Formula, Symmetry, Theory, Remark, Formation energy [eV/atom], experiment
triclinic AgCa4Mg3Sr4, "P1, No. 1", vdW-DF-cx, doubtful: it includes the strain energy of another functional's geometry, -0.05, -
triclinic Al2O11Si2Sn2, "P-1, No. 2", rev-vdW-DF2, -, -2.43, -
tetragonal Al3Pt2Ru2Ti, "P4mm, No. 99", SOGGA, doubtful: it includes the strain energy of another functional's geometry, -0.85, -
SrLa2, I4/mmm, AM05, -, 0.05, -
GeSiC, I-4m2, DFT-r2SCAN, -, 0.32, -
YIrSi3, I4mm, PET-MAD-S 1.6 (machine-learned potential), -, -0.83, -
Y5SbBi4, Immm, DFT-HSE06, doubtful: it includes the strain energy of another functional's geometry, -1.20, -
Sc6In2O, Fm-3m, TM, doubtful: it includes the strain energy of another functional's geometry, -0.99, -
hexagonal AsNV2, "P63/mmc, No. 194", r2SCAN+rVV10, doubtful: it includes the strain energy of another functional's geometry, -0.89, -
orthorhombic GaO4V, "Cmcm, No. 63", DFT-r2SCAN, -, -2.33, -
tetragonal Al3Co2Rh, "P4/mmm, No. 123", DFT-r2SCAN, -, -0.75, -
tetragonal MgTe, "P42/mnm, No. 136", DFT-HSE06, -, -1.01, "MgTe (P63mc): formation enthalpy -208 kJ/mol (powder, tabulated experimental enthalpy)"
trigonal At3CsK2, "P-3m1, No. 164", DFT-PBEsol, -, -1.45, -
cubic O6PtRa2Sr, "Fm-3m, No. 225", DFT-PBEsol, -, -1.94, -
tetragonal AuBa2O4, "I4/mmm, No. 139", optPBE-vdW, doubtful: it includes the strain energy of another functional's geometry, -1.87, -
trigonal Bi3CoLa9Ni2, "P-3m1, No. 164", DFT-r2SCAN, -, -0.54, -